Computed values

Compound & Space group & experimental value & Theory & Result \\
\hline
tetragonal Co2FeIn & P4/mmm, tetragonal & Co2FeIn (Fm-3m): volume = 11.67 Å³/atom (diffraction) & DFT-PBEsol & V/N 12.8 Å^3/atom \\
rhombohedral ZrSi4C5 & R3m, rhombohedral & - & PET-OMat-S (machine-learned potential) & stiffness matrix element C11 363.1 GPa; stiffness matrix element C12 111.8 GPa; stiffness matrix element C13 62.73 GPa; stiffness matrix element C33 441.9 GPa; stiffness matrix element C44 -282.6 GPa \\